Calculated properties

Compound  Symmetry  Case  Functional  Remark  Result  experimental value
hexagonal close-packed lutetium  -  -  r2SCAN meta-GGA  -  density of electronic states g(E) within roughly 0.2 eV on either side of the Fermi level 1.644 states/eV per atom; average Fermi velocity 3.080 10⁵ m/s; direction-averaged Drude plasma frequency 4.114 eV; intraband plasma energy for polarisation parallel to the basal plane 3.410 eV; ω$_{p}$ ∥ c 5.246 eV; direction-averaged resistivity scaling figure of merit (ρ$_{0λ}$) 10.04 10⁻¹⁶ Ω m²  -
NbNaS$_{2}$  #194  -  DFT (PBEsol)  -  V/N 17 Å3/atom  volume 17.81 Å³/atom (diffraction)
LiLaSi$_{3}$  #107  -  PET-MAD-S 1.6 (machine-learned potential)  -  lowest q = 0 optical phonon frequency ν$_{opt}$ (minus sign if imaginary) -75.42 1/cm  -
PbCl$_{2}$ (lead chloride)  #225  on the lattice of BaCl2  GW (G0W0@LDA)  -  computed E$_{g}$ 4.9 eV  unstrained PbCl2 (orthorhombic, Pnma): band gap 4.88 eV (298 K)
In2AlAs2Sb  I-4m2  -  DFT (PBEsol)  -  heat of formation -0.2 eV/atom  -
ordered Zn$_{0.25}$Cd$_{0.75}$O  #221  -  DFT (PBEsol)  doubtful  density of electronic states g(E) within roughly 0.4 eV on either side of the Fermi level 0.048 states/eV per atom  -
LiNaSe  #216  -  r2SCAN meta-GGA  -  enthalpy of mixing ΔH$_{mix}$ from the Fm$\bar{3}$m end members Li$_{2}$Se and Na$_{2}$Se 56.38 meV/atom  -
ordered Ta$_{0.25}$Nb$_{0.75}$  #225  -  LAK  -  density of electronic states g(E) within roughly 0.4 eV on either side of the Fermi level 1.267 states/eV per atom  -